## La2Pt3Ag3 (space group Amm2), +3.6% biaxial strain in the (001) plane, other dimensions held
DFT-r2SCAN results
average nearest-neighbor distance ⟨dNN⟩: 2.903 Å
shortest Ag–neighbor distance in the first coordination shell: 2.854 Å
longest Ag–neighbour distance in the first coordination sphere: 3.624 Å

## MgSnBi2 (space group P4/mmm)
DFT-PBEsol results
E_form: -0.03 eV atom⁻¹

## V2MoS4Se2 (space group P3m1)
PBEsol+DMFT results
highest long-lived on-site d-electron moment in the paramagnetic (PM) phase: 0.504 Bohr magnetons
max. d-shell μ_inst: 1.818 Bohr magnetons
quasiparticle mass enhancement factor m*/mb: 1.476

## monoclinic Cu2SiS3 (space group Cc), +3% biaxial strain in the (001) plane, other dimensions held
DFT-HSE06 results
conduction-band effective mass: 0.26 m_e

## C₄HN₅ (space group P2₁/c)
r2SCAN+D3(BJ) results
shortest N–neighbor distance in the first coordination shell: 1.023 Å
longest N–neighbour distance in the first coordination sphere: 1.339 Å

## As2S3 (space group P-1)
HSE06+D3 results
theoretical Eg^dir: 3.052 eV
experiment: As2S3 (phase not stated): smallest direct gap 2.8 eV (single crystal, absorption)

## Cu2Se3 (space group Cmcm), +0.8% biaxial strain in the (010) plane
rev-vdW-DF2 results
average volume per atom: 21.2 Å³/atom

## MgZn2HgSTe3 (space group Pm)
DFT-r2SCAN results
average volume per atom: 29.0 Å³/atom

## La2NiO4 (space group I4/mmm)
DFT-HSE06 results
remark: not the ground state
max. atomic spin moment ms: 1.716 Bohr magnetons
experiment: La2NiO4 (P42/ncm): ordered moment 1.7 μB (for Ni, roughly)

## Ag₄La₃SbO₄S₄ (space group I4mm)
SevenNet-0 (machine-learned potential) results
remark: without LO-TO splitting
ω_max(Γ): 476 cm⁻¹

## CaBiS₂Br (space group C2/m)
DFT-r2SCAN results
directionally averaged hole effective mass (harmonic mean): 2.448 m_e

## KAgCl3 (space group R-3c), started as R-3c
DFT-PBEsol results
average volume per atom: 24.8 Å³/atom

## Mn6CoPtNi4 (space group Amm2)
DFT-PBEsol results
mean density of states in a window of roughly ±0.4 eV centred on EF: 0.759 states/eV per atom
DOS spin polarization near EF: -11.65 %
max. atomic spin moment ms: 3.502 Bohr magnetons

## BaSrCa₂Se₈ (space group P422), with the lattice vectors of BaSrCa₂Te₈
DFT-HSE06 results
average nearest-neighbor distance ⟨dNN⟩: 2.778 Å
mean first-shell distance ⟨R⟩ for the Se site: 2.430 Å

## MoNi3 (space group Pm-3n)
PET-OMat-S (machine-learned potential) results
lowest q = 0 optical phonon frequency ν_opt (minus sign if imaginary): 109.2 cm⁻¹

## C₆Al₂Cl₁₀N₂S₄ (space group P1̄), uniaxial [001] strain of -1%
DFT (LDA) results
remark: doubtful
conduction-band effective mass: 2.24 m_e